With r²SCAN+U+rVV10, we obtain for trigonal CrMnTlI6 (P-31c, trigonal) a magnetic moment of 0.89 μ_B/atom. With DFT-r2SCAN, we obtain for rhombohedral Al3ZrC3 (R3m, rhombohedral) a bulk modulus K of 191 GPa. With r²SCAN+U, we obtain for tetragonal TiFeF7 (I4_122, tetragonal) an atomic volume of 15.0 A^3/atom. Calculations on MgFeScS4 (Imma) with DFT-r2SCAN yield a maximum magnetic moment on an individual atom of 3.63 Bohr magnetons, a magnetic polarization J of 0.00 T and a min(E_non-FM) − E_FM of -73 meV per magnetic atom. Calculations on monoclinic CoBa2SiO6 (P2_1, monoclinic) with r²SCAN+U yield a magnetic moment of 0.00 μ_B/atom. With spin-polarised G₀W₀@r²SCAN, we obtain for triclinic CuMnC2O6 (P-1, triclinic) (start: r²SCAN) a lowest empty d level relative to the conduction band minimum (G0W0 on top of r²SCAN) of 0.00 eV. Calculations on triclinic Fe2Ni3Te2O12 (P1, triclinic) with DFT-r2SCAN yield a magnetic moment of 0.63 μ_B/atom. With DFT-r2SCAN, we obtain for monoclinic NbLiNa2F6 (P2_1/c, monoclinic) a magnetic moment of 0.20 μ_B/atom. Calculations on rhombohedral Sn2NaAs2 (R-3m, rhombohedral) with rev-vdW-DF2 yield a density of 5.20 g/cc, an energy above the convex hull of competing phases of -30 meV/atom and a total DOS at the Fermi energy of 0.34 per eV per atom. With DFT-r2SCAN, we obtain for cubic MgBa2PoO6 (Fm-3m, cubic) a clamped-ion permittivity ε_∞ computed with the r2SCAN functional of 4.30. With r²SCAN+rVV10, we obtain for trigonal BiMg (P-3m1, trigonal) a density of 6.26 g/cc, an energy above the convex hull of competing phases of 89 meV/atom, a cohesive energy E_c of 2.35 eV/atom and a total DOS at the Fermi energy of 0.18 per eV per atom. With DFT-r2SCAN, we obtain for MgCrAs (P4/nmm) a density of 4.74 g/cc, an energy above the convex hull of competing phases of 63 meV/atom, a cohesive energy E_c of 3.16 eV/atom and a total DOS at the Fermi energy of 0.01 per eV per atom. Calculations on orthorhombic HgLiBr3 (Pnma, orthorhombic) with r²SCAN+rVV10 yield a density of 5.19 g/cc, an energy above the convex hull of competing phases of 55 meV/atom and a cohesive energy E_c of 2.33 eV/atom. Calculations on monoclinic CuSe2Cl (P2_1, monoclinic) with r²SCAN+rVV10 yield a magnetic moment of 0.00 μ_B/atom. With r²SCAN+rVV10, we obtain for Rb2MnBr6 (Fm-3m) a magnetic moment of 0.00 μ_B/atom. Calculations on RbGeBr3 (P4/mbm) with r²SCAN+rVV10 yield a shear modulus of 14 GPa and a Young's modulus of 35 GPa. With DFT-r2SCAN, we obtain for orthorhombic Al11Gd3 (Immm, orthorhombic) a magnetic moment of 0.00 μ_B/atom. With DFT-HSE06, we obtain for tetragonal RhCa2H5 (I4mm, tetragonal) a computed E_g of 1.45 eV. Calculations on orthorhombic BiAgNa2 (Cmcm, orthorhombic) with r²SCAN+rVV10 yield a bulk modulus K of 26 GPa. With an optimally tuned hybrid (PBE-based), we obtain for InRhI6 (R-3) a tuned amount of Fock exchange in the short range of 32.9 % and a spread of the Wannier function used for tuning of 2.38 Å². With r²SCAN+U, we obtain for triclinic Cr2O3F (P1, triclinic) a density of 4.77 g/cc, an energy above the convex hull of competing phases of 29 meV/atom and a total DOS at the Fermi energy of 0.15 per eV per atom. Calculations on orthorhombic WTaCr2O8 (Imm2, orthorhombic) with DFT-r2SCAN yield a magnetic moment of 0.00 μ_B/atom. Calculations on monoclinic YTlI4 (P2_1/c, monoclinic) with DFT-r2SCAN yield a formation energy of -1.32 eV/atom. Calculations on monoclinic Zn11OsCe (C2/m, monoclinic) with DFT-PBE yield a formation energy of -0.13 eV/atom. With DFT-r2SCAN, we obtain for zincblende CdTe (F-43m, cubic) a clamped-ion permittivity ε_∞ computed with the r2SCAN functional of 7.45. In the lab, CdTe (F-43m) shows an electronic permittivity of 7.3. Calculations on monoclinic NiLi6N3 (Cm, monoclinic) with DFT-r2SCAN yield a formation energy of -0.31 eV/atom. Calculations on hexagonal CdC6I2 (P6_3mc, hexagonal) with DFT-HSE06 yield a Heyd–Scuseria–Ernzerhof (HSE06) energy gap E_g of 0.00 eV. Calculations on rhombohedral Ni3Na4F12 (R-3, rhombohedral) with r²SCAN+U yield a density of 3.65 g/cc and an energy above the convex hull of competing phases of 29 meV/atom. With r²SCAN+U, we obtain for orthorhombic CoBaSi2O6 (Fdd2, orthorhombic) (remark: the magnetic order is undecided) a magnetic moment of 0.30 μ_B/atom. Calculations on hexagonal CsScSe2O6 (P6_3mc, hexagonal) with r²SCAN+rVV10 yield a magnetic moment of 0.00 μ_B/atom. Calculations on monoclinic Mn3F8 (P2, monoclinic) with r²SCAN+U+rVV10 yield a density of 3.73 g/cc and an energy above the convex hull of competing phases of 29 meV/atom. Calculations on orthorhombic MgF2 (Pnma, orthorhombic) (spin polarization neglected) with r²SCAN+U yield a computed direct gap E_g^dir of 7.89 eV. Experiment gives MgF2 (P42/mnm) a band gap of 12.4 eV (reflectance).